BaTe2 (space group I4/mcm), +2% biaxial strain in the (001) plane | GGA-PBEsol (remark: without LO-TO splitting) | maximum zone-center phonon frequency (no LO-TO splitting): 171 cm^-1
Sr₂HfMnO₆ (strontium hafnium manganese oxide) (space group P4/mmm), on the lattice of Sr2HfTiO6 | WC | total magnetic moment per atom: 0.3 μB/atom
ordered Si₀.₅Ge₀.₅ (space group Pmma), -1% biaxial strain in the (010) plane | GGA-PBE | E(ε) − E(0): 2.425 meV/atom | average of the two in-plane principal stresses (tension taken as positive): -1.779 GPa
W2MoO9 (space group Cmmm), +1.2% biaxial strain in the (001) plane | GGA-PBEsol | d_max from Mo to its first coordination shell: 1.916 Å | strain component in the direction normal to (001): -0.134 %
HfTi4N5 (space group Immm) | GGA-PBE | atomic volume: 10 Å^3/atom
GeS (space group R3m), -1.5% biaxial strain in the (0001) plane | PET-OMat-S (machine-learned potential) (remark: doubtful: it relaxed to a cell whose proportions differ from the given one's by over 8%) | atomic volume: 21 Å^3/atom [measured: unstrained GeS (Pnma): volume = 20.54 Å³/atom (diffraction)]
anatase (titanium dioxide), +3% shear strain between [110] and [001] | GGA-PBEsol | E(ε) − E(0): 1.477 meV/atom | shear component of the stress tensor: 1.391 GPa
ZrO2 (space group P42/nmc) | r²SCAN (remark: doubtful: two programs disagree under PBEsol; without LO-TO splitting) | maximum zone-center phonon frequency (no LO-TO splitting): 647 cm^-1 [measured: highest zone-centre phonon = 648 cm⁻¹ (tetragonal, powder, Raman spectroscopy)]
CdMnTe2 (space group Cm), +1.5% biaxial strain in the (001) plane | LDA (remark: doubtful) | hole conductivity effective mass (directional harmonic mean): 0.367 m0
MgCd₄ZnS₆ (magnesium cadmium zinc sulfide) (space group P3m1), +2.4% biaxial strain in the (10-10) plane | GGA-PBEsol | calculated bandgap: 1.1 eV
rock-salt hafnium carbide, +2% biaxial strain in the (001) plane | PET-OMAD-S (machine-learned potential) | min. optical phonon freq. at Γ (imag. as negative): 331.2 cm^-1
GaP (space group R-3m), +1% biaxial strain in the (11-20) plane | MACE-MPA-0+D3(BJ) (machine-learned potential) | E(ε) − E(0): 2.243 meV/atom | average of the two in-plane principal stresses (tension taken as positive): 1.789 GPa
In (space group Im-3m), at 1 GPa | GGA-PBEsol | atomic volume: 25 Å^3/atom [measured: In (I4/mmm) at ambient pressure: volume = 26.14 Å³/atom (diffraction)]
TiGeSi₂O₈ (space group Immm), -2% biaxial strain in the (100) plane | rSCAN | atomic volume: 9 Å^3/atom
NbGa₃ intermetallic (space group I4/mmm) | GGA-PBE | atomic volume: 16 Å^3/atom [measured: volume = 15.69 Å³/atom (diffraction)]
HfTa₂N₃ (hafnium tantalum nitride) (space group P2/m) | r²SCAN | ⟨dNN⟩ (Ta site, 6-fold coordination): 2.220 Å
InCuH₂O₂ (space group C2), at 8 GPa | GGA-PBEsol | d_max from H to its first coordination shell: 1.002 Å | volumetric strain: -14.60 %
La₂PdZn intermetallic (space group P4/mmm) | BLYP | average DOS within approximately ±0.2 eV of the Fermi level: 1.057 states/eV per atom | avg. Fermi velocity vF: 3.553 10⁵ m/s
YHf₂Zr intermetallic (space group Pmm2) | r²SCAN | calculated bandgap: 0.0 eV
TaNbCN (space group Pmm2) | SevenNet-0 (machine-learned potential) | min. optical phonon freq. at Γ (imag. as negative): 83.10 cm^-1
tantalum disulfide, sheet | GGA-PBEsol | average DOS within approximately ±0.2 eV of the Fermi level: 0.493 states/eV per atom
NbS₂I₂, sheet | GGA-PBEsol | calculated bandgap: 1.4 eV
zirconium monogermanide (space group Fm3̄m) | optB86b-vdW | formation energy per atom: -0.8 eV atom⁻¹
MgGeO3 (space group R32), on the lattice of MgSnO3 | GGA-PBEsol (remark: without LO-TO splitting) | maximum zone-center phonon frequency (no LO-TO splitting): 613 cm^-1 [measured: unstrained MgGeO3 (R-3): highest zone-centre phonon = 722 cm⁻¹ (powder, Raman and infrared spectroscopy)]